Simulation summary

According to r2SCAN+rVV10, Rb5HfS4 [Pmmn] has a V_zz(Hf) of 2.86 ×10²¹ V/m², an EFG asymmetry parameter η at the Hf site of 0.66, an unsigned quadrupole coupling constant (QCC) of Hf of 233 MHz and a Hf NQR frequency ν_NQR (highest line) of 47.5 MHz.

According to r2SCAN, Na3H5Se4O16 [P-1] has a G of 15.4 GPa, an E-modulus of 38.2 GPa, a ν of 0.24, a mass density of 3.07 g/cm³, an inverse volume compressibility of 23.5 GPa and a universal anisotropy index (5G_V/G_R + K_V/K_R − 6) of 0.42.

At the r2SCAN+rVV10 level, C12H16BrFN2Pd [P-1] shows a mean atoms-in-molecules (AIM) charge on N of -1.31 e, a mean atoms-in-molecules (AIM) charge on H of 0.09 e, a mean atoms-in-molecules (AIM) charge on Pd of 0.55 e, a mean atoms-in-molecules (AIM) charge on C of 0.16 e, a mean atoms-in-molecules (AIM) charge on Br of -0.59 e and a mean atoms-in-molecules (AIM) charge on F of -0.70 e.

According to r2SCAN+rVV10 shifted to the HSE06 gap, C11H10F2O2 [P-1] has a real part of the refractive index at 589 nm with the electric field 48° off the a axis of 1.53, a n (λ = 589 nm, E at 34° to b) of 1.81 and a real part of the refractive index at 589 nm with the electric field 42° off the a axis of 2.30.

At the r2SCAN level, MgZrZnIn [Pmmm] shows an ε′(633 nm) of 5.2 and an optical dielectric constant (imaginary part, 633 nm) of 17.

According to r2SCAN, Y3As2Se [Immm] has a C44 of 42.3 GPa, a C55 of 84.0 GPa and a C66 of 42.7 GPa.

At the r2SCAN level, O9Si2Sr3Zr [P21/c] shows a hole effective mass at 27° from [101] of 3.4 m₀, a b-axis hole effective mass of 9.1 m₀ and a hole effective mass at 7° from [10−1] of 13 m₀.

According to r2SCAN+U+rVV10 shifted to the HSE06 gap, CdCl6Mn2 [C2/m] has a photon energy hν at the 1 per micron onset of direct absorption of 5.72 eV, a calculated absorption threshold measured from the band-gap energy of 1.03 eV, a photon energy hν at the 10 per micron onset of direct absorption of 6.13 eV, an absorption coefficient at 589 nm from direct transitions of 0.00 per μm and a photovoltaic efficiency limit of a 0.5 μm film from direct optical transitions of 0.0 %.

According to r2SCAN, Ge8Ni3Y4 [Pmm2] has an Y 4d orbital occupancy per atom of 2.2, a band center ε_4d − E_F of occupied Y states of -2.79 eV, a Ni 3d orbital occupancy per atom of 8.9, a band center ε_3d − E_F of occupied Ni states of -2.46 eV, a Ge 4s orbital occupancy per atom of 1.4 and a band center ε_4s − E_F of occupied Ge states of -9.06 eV.

According to r2SCAN+rVV10 shifted to the HSE06 gap, C10H6O4N4 [Fmmm] has a static index of refraction (electronic only) of 1.92, an optical dielectric constant of 3.70, a refractive index n (λ = 589 nm) of 2.03, a Δn (long-wavelength limit) of 0.596, a birefringence at 589 nm of 0.706 and an Abbe's number of 9.6.

At the r2SCAN+rVV10 level, CuRa2S5U [Cmc21] shows an energy above hull (E_hull) of 22 meV/atom, an E_coh of 4.96 eV per atom, a mass density of 6.29 g/cm³ and a formation enthalpy with spin-orbit coupling of -1.758 eV per atom.

According to r2SCAN with spin–orbit coupling, Na2O3Sn [C2/m] has a r²SCAN bandgap including SOC of 3.43 eV. Experimentally, Na2O3Sn (C2/c) has a band gap of 4.2 eV (powder, diffuse reflectance at room temperature).

According to r2SCAN+rVV10, AsBaBiPt [Cmcm] has an ω_p of 3.39 eV, a r.m.s. Fermi speed of 6.03 ×10⁵ m/s, an interconnect figure of merit ρλ of 28.2 ×10⁻¹⁶ Ω m², a smallest intraband plasma frequency of 1.82 eV, a ħω_p (max) of 4.09 eV and a ρ_0λ along the best axis of 20.7 ×10⁻¹⁶ Ω m².

According to r2SCAN, SiTi3 [P42/n] has a Ti 3d orbital occupancy per atom of 2.9, a band center ε_3d − E_F of occupied Ti states of -1.26 eV, a Si 3p orbital occupancy per atom of 3.3 and a band center ε_3p − E_F of occupied Si states of -2.95 eV.

At the r2SCAN level, AuGa4Pt3Sr2 [P-4m2] shows an interband part of Im ε(ω) at a photon energy of 0.5 eV of 85, an interband part of Im ε(ω) at a photon energy of 0.75 eV of 65, an interband part of Im ε(ω) at a photon energy of 1 eV of 39, an interband part of Im ε(ω) at a photon energy of 1.25 eV of 27, an interband part of Im ε(ω) at a photon energy of 1.5 eV of 19 and an interband part of Im ε(ω) at a photon energy of 2 eV of 15.

At the r2SCAN level, AgO4PtRh [Imma] shows an average volume per atom of 13 Å³/atom.

At the r2SCAN+rVV10 level, GeBSe4 [I41/a] shows an average volume per atom of 23 Å³/atom.

At the r2SCAN level, Mg2Pt4Si3 [Cmce] shows a density of states at the Fermi level of 0.32 per eV per atom.

At the r2SCAN+rVV10 level, BaAgInTe3 [P21/m] shows a CBM effective mass of 0.20 m₀.

According to r2SCAN, FeGeSc2Si [C2/m] has a C46 of 1.7 GPa.

At the r2SCAN level, La3LiS7Sn [P63] shows a mean atoms-in-molecules (AIM) charge on Li of 0.89 e, a mean atoms-in-molecules (AIM) charge on La of 1.96 e, a mean atoms-in-molecules (AIM) charge on Sn of 1.60 e and a mean atoms-in-molecules (AIM) charge on S of -1.20 e.

According to r2SCAN+rVV10, C4H18Cl2CuN10O2 [P-1] has a mean atoms-in-molecules (AIM) charge on Cu of 1.11 e, a mean atoms-in-molecules (AIM) charge on C of 1.77 e, a mean atoms-in-molecules (AIM) charge on O of -1.22 e, a mean atoms-in-molecules (AIM) charge on N of -1.31 e, a mean atoms-in-molecules (AIM) charge on H of 0.49 e and a mean atoms-in-molecules (AIM) charge on Cl of -0.77 e.

According to r2SCAN+U+rVV10, Br6FePt [C2/c] has a V_zz(Fe) of 19.6 ×10²¹ V/m² and an EFG asymmetry parameter η at the Fe site of 0.09.

According to r2SCAN, HgLiNpO5 [C2/c] has an O 2p orbital occupancy per atom of 4.6 and a band center ε_2p − E_VBM of occupied O states of -2.28 eV.